Computed values

With HSE06+D3(BJ), we obtain for monoclinic Bi8TeSe3P2 [Pm] a computed band-gap energy of 0.00 eV.

Calculations on tetragonal Bi3Se3O2 [I4/mmm] with r2SCAN+D3(BJ) yield a lattice parameter along the a axis of 4.016 Å, a lattice constant c of 44.76 Å, a density ρ of 8.241 g cm⁻³, an average nearest-neighbor distance of 2.493 Å, a shortest bond length from O to its first coordination sphere of 2.360 Å and a distance from oxygen to the furthest atom in its first coordination sphere of 2.362 Å.

Calculations on tetragonal Ti8Ir [I4/mmm] (at p = 4 GPa) with r²SCAN yield a lattice parameter along the a axis of 9.752 Å, a lattice constant c of 3.030 Å, a density ρ of 6.628 g cm⁻³, an average nearest-neighbor distance of 2.705 Å, a shortest bond length from Ti to its first coordination sphere of 2.683 Å and a distance from titanium to the furthest atom in its first coordination sphere of 3.310 Å.

Calculations on hexagonal EuNi2Ga [P6_3/mmc] with HSE06 yield an isotropic aggregate VS of 1.870 km/s and a Debye temperature from elastic wave velocities of 234.4 K.

Calculations on orthorhombic LaInHgS3 [Cmcm] (uniaxial [100] strain of -0.5%) with PBEsol yield a computed band-gap energy of 0.61 eV.

Calculations on trigonal SnV2S5Te [P3m1] with HSE06+D3(BJ) yield an electronic density of states near the Fermi level (within about 0.2 eV) of 0.052 states/eV per atom, a spin polarization P close to the Fermi level of 72.76 % and a maximum local spin moment of 1.366 Bohr magnetons.

Calculations on V2GaO6 [C2/m] with optPBE-vdW yield an electronic density of states near the Fermi level (within about 0.2 eV) of 0.411 states/eV per atom, a spin polarization P close to the Fermi level of 91.78 % and a maximum local spin moment of 0.499 Bohr magnetons.

With HSE06, we obtain for β-HgS [F-43m] (biaxially strained by -0.75% in the (001) plane) (remark: doubtful: the k-mesh, or the interpolation on it, may be too coarse) an average volume per atom of 25.9 Å³/atom. When unstrained HgS (F-43m) is measured, the volume is 25.05 Å³/atom (diffraction).

With r²SCAN, we obtain for In4GaBN6 [P3] a hole effective mass mh* harmonically averaged over directions of 0.253 m_e.

Calculations on monoclinic CaTiGe2O7 [C2] (biaxially strained by -0.5% in the (001) plane) with HSE06 yield a computed band-gap energy of 5.01 eV.

Calculations on orthorhombic Li4CoN2 [Immm] with HSE06 yield a computed band-gap energy of 1.86 eV.

Calculations on monoclinic TiTa2NbS8 [P2/m] with r2SCAN+D3(BJ)-ATM yield a ΔHf of -1.35 eV atom⁻¹.